Simulation summary

Formula  Symmetry  Case  Functional  Remark  Result  experiment
Fe₄Ti₂O₉  Cc  -  r²SCAN  -  net magnetization 0.00 μB/atom  -
CoScTe  F-43m  -  r2SCAN+rVV10  -  E_form -0.78 eV/atom  -
Ba2VSe4  Pnma  -  r²SCAN  -  ρ_calc 5.00 g/cm³; E_hull (compound itself excluded from the hull) 12 meV atom⁻¹; cohesive energy 4.43 eV/atom; electronic density of states at the Fermi level N(E_F) 0.23 per eV per atom  -
YCrO4  I41/amd  -  HSE  -  V/N 13.1 Å³/atom  volume = 13.17 Å³/atom (diffraction)
BiHgO₂Cl  P2₁/m  -  HSE  -  calculated minimum vertical gap between the valence and conduction bands 3.27 eV  -
BiZn2VO6  P-1  -  r²SCAN  -  E_form -1.92 eV/atom  -
YTa₃N₆  P2₁/m  Nᵢ  the study of a defect (r2SCAN, against HSE06's band edges)  -  mid-gap defect formation energy in the most favourable chemical-potential limit 2.65 eV; interstitial E_f at E_F = E_g/2 (elemental chemical potential) 2.65 eV  -
Fe₂CoAl₈  C2/m  -  r²SCAN  -  net magnetization 0.00 μB/atom  -
Na3SbSe3  P213  -  HSE  -  calculated minimum vertical gap between the valence and conduction bands 2.78 eV; calculated band gap with SOC 2.60 eV  -
LiCuIn2Te4  I-4  -  r2SCAN+rVV10  -  bulk elastic modulus 38 GPa  -
C₆O₃N₆  P6₃/m  -  HSE  -  calculated minimum vertical gap between the valence and conduction bands 5.16 eV  -
Ag(C5H5N)(SCN)  P212121  -  r2SCAN+D4  -  V/N 12.4 Å³/atom  -
Au2Ga2TeS3  C2  -  an optimally tuned hybrid (PBE-based, with a spin-orbit correction)  -  calculated difference between the minimum direct gap and the fundamental gap with the optimally tuned hybrid functional 0.17 eV  -
sulvanite-type copper niobium sulfide  -  -  HSE  -  net magnetization 0.00 μB/atom  -
Y₂In  P6₃/mmc  (112̄4) facet  r²SCAN  perhaps lowered by a distortion  specific surface energy 1.04 J m⁻²  -
cubic AgIn₅S₈  -  -  r²SCAN  -  E_form -0.73 eV/atom  -